DFT results

compound  symmetry  case  method  result  experiment
tetragonal strontium hafnate  -  biaxially strained by -0.75% in the (110) plane  LC-ωPBE  calculated smallest direct gap 11.31 eV  SrHfO3 (Pnma): band gap 6.1 eV (film, spectroscopic ellipsometry)
Y3AgO6  P2/m  -  HSE06  calculated smallest direct gap 2.504 eV; hole mass (harmonic mean over directions) 2.024 m_e  -
wurtzite ZnO  P63mc  +4.5% shear strain between [0001] and [11-20]  AM05  calculated smallest direct gap 0.704 eV  unstrained ZnO (wurtzite, P63mc): band gap 3.2 eV
ScMgNO  P4/mmm, tetragonal  under 6 GPa  HSE06  calculated smallest direct gap 1.974 eV  -
AlGa$_{2}$N$_{3}$  C222$_{1}$, orthorhombic  -  GW (G0W0@r2SCAN)  calculated smallest direct gap 4.051 eV  AlGa2N3 (alloy, P63mc): band gap 4.09 eV (film, photoluminescence peak)
AlSc$_{2}$N$_{3}$  C2/m, monoclinic  under +1.5% shear between [010] and [100]  PBEsol  calculated smallest direct gap 1.239 eV  -
Sb$_{3}$AsS$_{2}$Se$_{4}$  Cm, monoclinic  -  HSEsol  calculated smallest direct gap 0.650 eV  -
MgCdS$_{2}$  Pmn2$_{1}$, orthorhombic  +1.2% strain applied along the [001] axis  r2SCANh  calculated smallest direct gap 3.072 eV  -
TlAlK$_{2}$I$_{6}$  R3, rhombohedral  -  MVS  calculated smallest direct gap 2.768 eV  -
In$_{3}$Hg$_{2}$Na$_{3}$Te$_{8}$  P$\bar{4}$, tetragonal  -  SCAN+rVV10  calculated smallest direct gap 0.703 eV  -
AuGaO2  R-3m  at 10 GPa  HSE06  calculated smallest direct gap 2.649 eV  -
InGa3P2Sb2  P-4m2  -  HSE06  calculated smallest direct gap 0.744 eV  -
Ca$_{4}$N$_{2}$ClI  R$\bar{3}$m, rhombohedral  -  r2SCAN+D3(BJ)-ATM  calculated smallest direct gap 2.747 eV  -
CuBS$_{2}$  I$\bar{4}$2d, tetragonal  -  WC  calculated smallest direct gap 1.636 eV  band gap 3.61 eV (powder, UV-Vis diffuse reflectance)
InNH2  P3m1  -  DD-RSH-CAM  calculated smallest direct gap 3.938 eV  -
NaAlAsH  P63mc  +2% uniaxial strain along [11-20]  LDA  calculated smallest direct gap 2.056 eV  -